Simulation summary

GFN1-xTB (tight binding) gives hexagonal B$_6$N$_5$P (P-62m) (remark: doubtful) a m$_h$* (harmonic average over directions) of 0.527 mₑ.
r2SCAN meta-GGA predicts that Nb2RuCu (P4/mmm) has a lattice parameter along the a axis of 3.008 Å, a unit-cell edge length c of 6.831 Å, a theoretical density of 9.418 g/cm³, a nearest-neighbor distance averaged over all atoms of 2.724 Å, a min. Cu–1NN distance of 2.735 Å and a longest center-to-vertex distance in the Cu coordination polyhedron of 3.008 Å.
r2SCAN meta-GGA gives LuCN (C2/m) a theoretical density of 8.495 g/cm³, a nearest-neighbor distance averaged over all atoms of 1.681 Å, a lattice parameter along the a axis of 6.371 Å, a b-axis length of 3.635 Å, a unit-cell edge length c of 6.801 Å and a conventional unit cell angle β of 93.90 deg.
HSE06@PBE predicts that hexagonal InTe (P-6m2) has a computed minimum direct energy gap of 0.722 eV. In experiments on InTe (tetragonal TlSe-type, I4/mcm), the band gap is 0.4 eV (77 K, scanning tunnelling spectroscopy).
r2SCAN meta-GGA predicts that orthorhombic Hf$_2$PbSnO$_6$ (Amm2) (+2% biaxial strain in the (010) plane) has an electron effective mass of 0.37 mₑ.
r2SCAN meta-GGA gives Cd5S2Se2Te (I-4m2) (-4.5% uniaxial strain along [001]) a m$_h$* (harmonic average over directions) of 0.304 mₑ, an energy relative to the unstrained structure of 3.739 meV atom⁻¹ and a stress along the uniaxial loading direction (positive for tension) of -0.862 GPa.
r2SCAN meta-GGA gives Ga3AlAs2Bi2 (Cm) (remark: without LO-TO splitting) a highest optical phonon frequency at Γ of 347 cm-1.
rev-vdW-DF2 predicts that monoclinic Ga$_8$Se$_7$S (Pm) has an enthalpy of formation of -0.58 eV per atom.
DFT (PBE) predicts that orthorhombic Ti$_5$Ta$_3$Si$_8$ (Pmm2) has a mean density of states in a window of roughly ±0.4 eV centred on E$_F$ of 0.593 states/eV per atom.
PET-OMat-S+D3(BJ) (machine-learned potential) gives Al2InN3 (P-3m1) an enthalpy of formation of -0.78 eV per atom.
LDA+SOC predicts that a sheet of LiBiBr4 (+0.5% biaxial strain in its plane) (remark: doubtful) has a m$_h$* (harmonic average over directions) of 1.173 mₑ.
PET-OMat-S (machine-learned potential) predicts that trigonal Zn$_8$S$_4$Te$_3$Se (P3m1) has a bulk modulus K of 54 GPa.
DFT (PBEsol) gives trigonal Nb$_2$C (P-3m1) (+0.5% biaxial strain in the (0001) plane) a lattice strain Δd/d$_0$ of the (0001) planes of -0.309 %.
PBE+D3(BJ) gives tetragonal HgCdBr$_4$ (P-4m2) a lattice parameter along the a axis of 4.174 Å, a unit-cell edge length c of 11.40 Å, a theoretical density of 5.289 g/cm³, a nearest-neighbor distance averaged over all atoms of 2.649 Å, a min. Hg–1NN distance of 2.666 Å and a longest center-to-vertex distance in the Hg coordination polyhedron of 2.666 Å.
HSE06@PBE predicts that rhombohedral HgPbSeTe (R3m) has a computed minimum direct energy gap of 1.213 eV.
r2SCAN meta-GGA predicts that tetragonal Ti$_2$ScRbO$_6$ (I-42m) (at 5 GPa) has a lattice parameter along the a axis of 5.324 Å, a unit-cell edge length c of 7.820 Å, a theoretical density of 4.826 g/cm³, a nearest-neighbor distance averaged over all atoms of 2.051 Å, a min. O–1NN distance of 1.955 Å and a longest center-to-vertex distance in the O coordination polyhedron of 2.143 Å.